{"compound": "Zn₂NF", "space_group": "I4̄2d", "method": "r2SCAN", "elastic constant (C11) [GPa]": 93.7, "elastic constant (C12) [GPa]": 90.7, "elastic constant (C13) [GPa]": 87.1, "elastic constant (C33) [GPa]": 159, "elastic constant (C44) [GPa]": 41.7, "elastic constant (C66) [GPa]": 41.7}
{"compound": "ZrCoBi", "space_group": "F-43m", "system": "at 300 K", "method": "r2SCAN", "lattice thermal conductivity [W/(m K)]": 17, "isotopically pure lattice thermal conductivity [W/(m K)]": 17, "lattice thermal conductivity in 100 nm grains [W/(m K)]": 10, "lattice thermal diffusivity [mm²/s]": 8.6, "isochoric heat capacity [MJ/(m³ K)]": 1.99, "heat capacity weighted anharmonic linewidth percent of frequency": 0.50, "expt.": "thermal conductivity = 9 W/(m K) (polycrystal, 295 K, less the electrons' part)"}
{"compound": "FrCmCl₄", "space_group": "P1̄", "method": "r2SCAN+rVV10", "remark": "without LO-TO splitting", "highest zone-center phonon [cm-1]": 263}
{"compound": "Sc3RuC4", "space_group": "Immm", "method": "r2SCAN", "remark": "has imaginary modes; without LO-TO splitting", "highest zone-center phonon [cm-1]": 1145}
{"compound": "Ag₂CdSiTe₃S", "space_group": "Cm", "method": "r2SCAN+SOC", "remark": "The undoped crystal's own electrons and holes change the coefficient by 10 μV/K or more up to 10¹⁹ per cm³ at 900 K, and the second set's often at heavier doping and lower temperature too. Those values hang on the gap, and on giving electrons and holes the same relaxation time. r2SCAN usually makes a gap too narrow. HSE06 gives these bands a gap of 1.13 eV", "undoped conductivity over relaxation time (600 K) [×10¹⁸ per Ω m s]": 0.0042, "undoped conductivity over relaxation time (900 K) [×10¹⁸ per Ω m s]": 0.079}
{"compound": "MgAs₂O₄", "space_group": "P4₂/mbc", "method": "r2SCAN", "highest polar longitudinal frequency [cm-1]": 830}
{"compound": "Tb₂SiO₄Se", "space_group": "Pbcm", "system": "600 K", "method": "r2SCAN", "cubic forces at classical thermal displacements percent of harmonic": 20, "four phonon percent of heat carrying phonons scattering": 9, "tunnelling percent of conductivity": 23}
{"compound": "spinel ZnRh₂O₄", "method": "r2SCAN", "strongest Raman line [cm-1]": 484, "strongest Raman line percent of area": 55, "strongest Raman line efficiency [×10⁻⁹ per cm per sr]": 1300, "total Raman efficiency [×10⁻⁹ per cm per sr]": 2400, "mean electronic permittivity": 7.17}
{"compound": "Rb₄ThO₄", "space_group": "C2/m", "system": "300 K", "method": "r2SCAN", "lattice thermal conductivity (a) [W/(m K)]": 1.7, "lattice thermal conductivity (b) [W/(m K)]": 4.2, "lattice thermal conductivity (c) [W/(m K)]": 1.5}
{"compound": "CaAlO(BO₃)", "space_group": "Ccc2", "method": "r2SCAN", "remark": "without LO-TO splitting", "highest zone-center phonon [cm-1]": 1383}
{"compound": "ilmenite-type ZnSnO3", "space_group": "R-3", "system": "at 300 K", "method": "r2SCAN", "median free path (heat carriers) [nm]": 47, "median speed (heat carriers) [km/s]": 3.3, "median lifetime (heat carriers) [ps]": 12}
{"compound": "Li₁₆Nb₂ON₈", "space_group": "R3̄", "system": "300 K", "method": "r2SCAN", "frequency below which heat is carried in 100 nm grains (50%) [cm-1]": 105, "frequency below which heat is carried in 100 nm grains (90%) [cm-1]": 239}
{"compound": "Ba₈ZrTi₇O₂₄", "space_group": "I4mm", "method": "r2SCAN", "mean electronic permittivity": 5.36}
{"compound": "Ca₄Te₂SeS", "space_group": "P2/m", "system": "hole carriers", "method": "HSE06+SOC", "highest power factor over relaxation time (with a coefficient of at least 100 microvolt per K, 600 K) [×10¹⁰ W/(m K² s)]": 7.8, "highest power factor over relaxation time (with a coefficient of at least 100 microvolt per K, 900 K) [×10¹⁰ W/(m K² s)]": 17}
{"compound": "ZnMo₂O₇", "space_group": "P2₁", "system": "n-type carriers", "method": "r2SCAN+SOC", "Seebeck coefficient at 900 K (doping 1e+18 per cm³) [μV/K]": -817, "Seebeck coefficient at 900 K (doping 1e+19 per cm³) [μV/K]": -619, "Seebeck coefficient at 900 K (doping 1e+20 per cm³) [μV/K]": -420, "Seebeck coefficient at 900 K (doping 1e+21 per cm³) [μV/K]": -221}
{"compound": "Nd2MgSnO6", "space_group": "P21/c", "system": "at 600 K", "method": "r2SCAN", "lattice thermal conductivity within one 100 nm grain (a) [W/(m K)]": 2.2, "lattice thermal conductivity within one 100 nm grain (b) [W/(m K)]": 1.9, "lattice thermal conductivity within one 100 nm grain (c) [W/(m K)]": 2.1}